Simulation summary

Within DFT (LDA), zinc molybdenum oxide (ZnMoO₄) (space group P1̄) (remark: of the electrons alone, at long wavelengths) is found to have a refractive index n of 1.98 and a birefringence of 0.0759.
lanthanum cobalt germanide (LaCoGe₃) (space group I4mm) was studied in vdW-DF3-opt2, where its spin moment of cobalt equals 0.00 μ_B.
rock-salt YSb (space group Fm-3m) was studied in DFT-r2SCAN, where its G (polycrystalline average) equals 40.4 GPa, its orientation-averaged Young's modulus equals 100 GPa, its aggregate Poisson's ratio equals 0.239, its c11 equals 153 GPa, its c12 equals 19.6 GPa and its c13 equals 19.6 GPa.
Na2SrGeS4 (space group R3c) was studied in DFT-PBE, where its theoretical bandgap energy equals 2.56 eV. When it is measured, the optical gap is 3.8 eV (at an unstated temperature, from the absorption edge).
Within r2SCAN0, potassium molybdenum oxide (K₃Mo₁₀O₃₀) (space group C2/m) is found to have an a-axis lattice constant of 18.449 Å, a b lattice parameter of 7.481 Å, a unit-cell edge length c of 9.973 Å and a unit-cell angle β of 119.08 °.
Within RPBE, strontium tin selenide (Sr₂SnSe₅) (space group P2₁2₁2) is found to have a formation enthalpy of -1.10 eV/atom.
orthorhombic perovskite NdScO₃ was studied in rVV10 (remark: 4f levels left out), where its theoretical direct band gap equals 4.27 eV. As measured, NdScO3 (Pnma) has a band gap of 5.52 eV (film, ellipsometry).
BaZnP2O7 (space group P-1) was studied in r2SCANh, where its ε∞ equals 2.76.
BaLa2In2Se7 (space group Pbam) was studied in DFT-HSE06, where its mean atomic volume equals 27.9 Å3/atom.
Within B3LYP, rock-salt AgCl (space group Fm3̄m) is found to have a theoretical direct band gap of 4.51 eV. Measurements on it find a smallest direct gap of 5.15 eV.
MnSO₄ (space group Cmcm) was studied in rVV10, where its spin moment of manganese equals 4.11 μ_B. Measurements on it find an ordered moment of 4.8 μB (for Mn, 4.2 K, neutron powder diffraction).
monoclinic As₂Te₃ was studied in HSE06+D3, where its formation enthalpy equals -0.01 eV/atom. In experiments on As2Te3 (C2/m), the formation enthalpy is -37.7 kJ/mol (monoclinic, 298.15 K).
Within r2SCANh, barium gadolinium indium selenide (Ba₂GdInSe₅) (space group Cmc2₁) (on the r2SCAN+rVV10 structure) is found to have a theoretical direct band gap of 2.11 eV. Experiment gives Ba2GdInSe5 (Cmc21) a band gap of 2.24 eV (diffuse reflectance).
tetragonal Fe₂B was studied in MS2, where its a-axis lattice constant equals 5.026 Å and its unit-cell edge length c equals 4.256 Å. Experiment gives it a = 5.109, c = 4.25 Å (CuAl2 type).
Within DFT-PBE, barium nickel tungsten oxide (Ba₂NiWO₆) (space group Fm3̄m) is found to have a spin moment of nickel of 1.56 μ_B. As measured, it has an ordered moment of 2.3 μB (perovskite, for Ni, neutron diffraction).
Within DFT-HSE06, cubic NiO (on the r2SCAN+U structure) is found to have a theoretical bandgap energy of 4.48 eV. When it is measured, the band gap is 4.0 eV (rock-salt, approximate, gap for the d states).
Within r2SCAN+D4, H₄B₂O₄ (space group P2₁/c) is found to have an a-axis lattice constant of 7.205 Å, a b lattice parameter of 7.623 Å, a unit-cell edge length c of 6.883 Å and a unit-cell angle β of 114.53 °.
lanthanum boride (LaB₆) (space group Pm3̄m) was studied in vdW-DF-cx, where its formation enthalpy equals -0.57 eV/atom. In experiments on it, the formation enthalpy is -400 kJ/mol (cubic hexaboride).
Rb₄Ge(P₂Se₆)₂ (space group Pca2₁) (on the r2SCAN+rVV10 structure) was studied in mTASK, where its theoretical bandgap energy equals 2.31 eV. As measured, Rb4Ge(P2Se6)2 (orthorhombic) has a band gap of 2.0 eV.
Within DFT-PBEsol, Cs₂CdGe₃Se₈ (space group P2₁2₁2₁) is found to have a mean atomic volume of 30.9 Å3/atom. Experiment gives it a volume of 31.10 Å³/atom (293 K, diffraction).
Within DFT-PBEsol, TlTiO(PO₄) (space group Pna2₁) is found to have an ε∞ of 4.58.
Within PET-OMat (a learned potential that was trained on PBE), at its own relaxed structure and not DFT's, intermetallic Ni₂ZrAl (space group Fm3̄m) is found to have a formation enthalpy of -0.62 eV/atom.
Within PBE+D3, delafossite CuInO₂ (space group R3̄m) is found to have a mean atomic volume of 13.9 Å3/atom. Experiment gives CuInO2 (R-3m) a volume of 13.60 Å³/atom (diffraction).
C15 Laves phase CeIr₂ was studied in B3LYP, where its formation enthalpy equals -0.96 eV/atom.